{"compound": "HgRh₂Li₄Si", "space_group": "No. 160", "method": "MS2", "N(E) within ~0.4 eV of EF [states/eV per atom]": 0.382}
{"compound": "(112̄0) NiPd surface", "space_group": "No. 166", "system": "5.3 Å slab", "method": "PBEsol", "avg. NN distance rNN [Å]": 2.459, "vertical distance between the film's topmost and bottommost nuclei [Å]": 4.060, "shortest interatomic contact [Å]": 2.411}
{"compound": "Bi2Sb2TeSe5", "system": "sheet", "method": "HSE06", "remark": "doubtful: it includes the strain energy of another functional's geometry", "mixing energy relative to isostructural BiSbTe₃ and BiSbSe₃ sheets [meV per atom]": 20.14}
{"compound": "In₄BaSi₃", "space_group": "No. 123", "system": "Ge_Si (8-fold site), with 8.33% germanium", "method": "PBE", "N(E) within ~0.4 eV of EF [states/eV per atom]": 0.489}
{"compound": "(100) Fe₂CaPAs surface", "space_group": "No. 107", "system": "3.9 Å slab", "method": "SevenNet-l3i5 (machine-learned potential)", "surface energy σ [J/m²]": 1.35}
{"compound": "galena (lead(II) sulfide)", "system": "(001) surface plane, 18.1 Å slab", "method": "HSE06@PBE", "ionization potential (IP) [eV]": 4.83, "lab value": "PbS (Fm-3m): ionisation energy 5 eV (photoemission threshold)"}
{"compound": "ordered Sn₀.₅Ge₀.₅", "space_group": "No. 186", "system": "neutral Sn_Ge, 36-atom supercell", "method": "PBEsol", "N(E) within ~0.4 eV of EF [states/eV per atom]": 0.087}
{"compound": "Ta₂YLaO₈", "space_group": "No. 3", "method": "PBEsol", "effective mass of electrons [m_e]": 1.66}
{"compound": "elemental silver", "system": "(111) slab, around 7 angstroms thick, outermost silver swapped out for iron", "method": "WC", "N(E) within ~0.2 eV of EF [states/eV per atom]": 1.687, "spin polarization ratio near the Fermi energy [%]": -79.14, "maximum atom-resolved spin moment [μB]": 3.147}
{"compound": "ordered W₀.₅Mo₀.₅O₂", "space_group": "No. 187", "system": "neutral Oᵢ, 24-atom supercell, referenced to the pure elements", "method": "PBE+D3(BJ)", "ΔEf [eV]": 3.02}
{"compound": "MnVO4", "space_group": "Cmmm", "system": "Ti substituting for V, 25% Ti", "method": "PBE", "remark": "doubtful", "N(E) within ~0.4 eV of EF [states/eV per atom]": 0.312, "spin polarization ratio near the Fermi energy [%]": 11.43}
{"compound": "B-Ta2O5", "space_group": "C2/c", "method": "PBEsol", "formation energy per atom [eV per atom]": -2.89, "lab value": "Ta2O5 (phase not stated): formation enthalpy -486 kcal/mol (298 K)"}
{"compound": "Sn₂Ge₂Se₅S₃", "system": "2D slab", "method": "LAK", "remark": "doubtful", "EA [eV]": 5.48}
{"compound": "AlGaIn₂Sb₄", "space_group": "No. 115", "system": "Mg_Ga, 1 in every 4 substituted", "method": "PBEsol", "substitution energy E_sub [eV]": 0.11}
{"compound": "alpha-tin(II) sulfide", "method": "PBE", "lattice parameter a [Å]": 11.47, "b-axis lattice constant [Å]": 4.026, "c [Å]": 4.424, "ρ [g/cc]": 4.901, "avg. NN distance rNN [Å]": 2.651, "shortest interatomic contact [Å]": 2.651, "lab value": "a = 11.19, b = 3.98, c = 4.33 Å (295 K, synchrotron powder XRD, on the paper's own axes), density 5.08 g/cm³ (288 to 298 K)"}
{"compound": "molybdenum ditelluride", "space_group": "No. 11", "system": "2D slab, 1-layer slab", "method": "PET-OMAD-S (machine-learned potential)", "remark": "doubtful: it includes the strain energy of another functional's geometry", "formation energy per atom [eV per atom]": -0.21}